Calculated properties

Compound; Space group; System; Functional; Remark; Calculated energy band gap [eV]; observed
LiBaSrCuO4; Pmmm; -; hybrid DFT (HSE06); doubtful: two programs disagree under PBEsol; 1.93; -
rhombohedral Sn5S2Se2Te; R3m, rhombohedral; constrained to the Ge5S2Se2Te lattice; hybrid DFT (HSE06); -; 0.00; -
trigonal GaAl3N4; P3m1, trigonal; at 20 GPa; HSEsol; -; 5.35; Al0.75Ga0.25N (alloy, wurtzite, P63mc): band gap 5.25 eV (film, 300 K, deep-UV photoluminescence)
monoclinic Ta2NbN3; Cm, monoclinic; -; DFT-LDA; -; 0.00; -
rhombohedral Ag3Al; R-3m, rhombohedral; -; hybrid DFT (HSE06); -; 0.00; -
orthorhombic Ta2CSi; Pmn2_1, orthorhombic; -; HSEsol+SOC; -; 0.00; -
1T-hafnium diselenide; P-3m1, trigonal; +3% shear, axes [1-100] and [0001]; mBEEF; -; 0.83; unstrained HfSe2 (CdI2 type, P-3m1): band gap 1.13 eV (indirect, optical absorption)
tetragonal Ta3MoV2C6; P4mm, tetragonal; -; OFR2; -; 0.00; -
orthorhombic SnAsSe; Pnna, orthorhombic; -; DD-r2SCANH; -; 1.90; -
TaCo2; P-1; -; DFT (r2SCAN); doubtful: the cell isn't fully relaxed; 0.00; -
cubic ScZrW4; F-43m, cubic; -2.25% biaxial (111) strain at constant perpendicular cell length; hybrid DFT (HSE06); -; 0.00; -
Nb2CuSi2; Immm; -; DFT (r2SCAN); -; 0.00; -
trigonal NiAuSn2; P-3m1, trigonal; -; HSE12; -; 0.00; -
trigonal ScAlN2; P3m1, trigonal; -2.25% uniaxial deformation along [11-20], cell otherwise fixed; hybrid DFT (HSE06); -; 4.39; -
rhombohedral Ga5P4Sb; R3m, rhombohedral; at 4.5 GPa; hybrid DFT (HSE06); -; 0.65; -
hexagonal Sc3Ir2In3; P-62m, hexagonal; constrained to the Ti3Ir2In3 lattice; DFT-LDA; -; 0.00; -